Q: What does r2SCAN meta-GGA give for delafossite TaAgN₂ (R3̄m)?
A: The calculated density is 9.79 g/cm3, the ΔE vs. competing phases is 232 meV atom⁻¹ and the E_coh per atom is 5.72 eV per atom.

Q: What does r2SCAN meta-GGA give for RhAsS (Pca21) (no spin)?
A: The ΔH_f is -0.74 eV per atom.

Task: estimate the r2SCAN meta-GGA result for tetragonal BiNi₉Ta₂ (I4/mmm).
Answer: modulus of rigidity (G) 77 GPa and modulus of elasticity in tension 204 GPa

Task: estimate the r2SCAN+rVV10 result for tetragonal CrCs₅P₂H₂ (P4₂/m).
Answer: V/N 35.6 A^3/atom

Q: What does r2SCANh give for hexagonal disodium peroxide (P6̄2m)?
A: The V/N is 12.0 A^3/atom.
As measured, Na2O2 (P-62m) has a volume of 12.48 Å³/atom (diffraction).

Q: What does r2SCAN meta-GGA give for orthorhombic AlPtY (Pnma)?
A: The modulus of rigidity (G) is 37 GPa and the modulus of elasticity in tension is 101 GPa.

Q: What does r2SCAN+U give for monoclinic FeFrF₃ (C2)?
A: The ΔH_f is -2.71 eV per atom.

Task: estimate the r2SCAN meta-GGA result for tetragonal FeYS₂ (I4₁22).
Answer: calculated E_g (direct) 0.31 eV

Task: estimate the r2SCAN meta-GGA result for hexagonal NiScSi (P6₃/mmc).
Answer: V/N 14.9 A^3/atom
When NiScSi (Pnma) is measured, the volume is 14.81 Å³/atom (diffraction).

Task: estimate the r2SCAN meta-GGA result for triclinic AuCuF₅ (P1̄).
Answer: V/N 13.7 A^3/atom
As measured, it has a volume of 13.74 Å³/atom (diffraction).

Q: What does rev-vdW-DF2 give for Ga2SnBr8 (C2/m)?
A: The calculated energy gap is 2.34 eV.

Task: estimate the r2SCAN meta-GGA result for LiFeH2 (P4/mmm).
Answer: max. atomic moment 2.10 μB, saturation magnetization 0.91 T, absolute spin polarisation at the Fermi level 25 % and energy advantage of parallel spin alignment over the best alternative arrangement 26 meV per magnetic atom

Task: estimate the GGA-PBE result for hexagonal SnCdSr (P6₃mc).
Answer: magnetic moment per atom 0.00 μB/atom

Q: What does GGA-PBE give for trigonal Sn₂Ti₉B₄S₅ (P3m1) (nonmagnetic calculation)?
A: The ΔH_f is -1.11 eV per atom.

Task: estimate the DD-r2SCANH with spin-orbit coupling result for orthorhombic lead bromoiodide (Pnma).
Answer: DD-r2SCANH minimum direct gap minus fundamental gap 0.14 eV

Q: What does r2SCAN meta-GGA give for monoclinic RuFeO₃F₂ (Cc)?
A: The ΔE vs. competing phases is 41 meV atom⁻¹.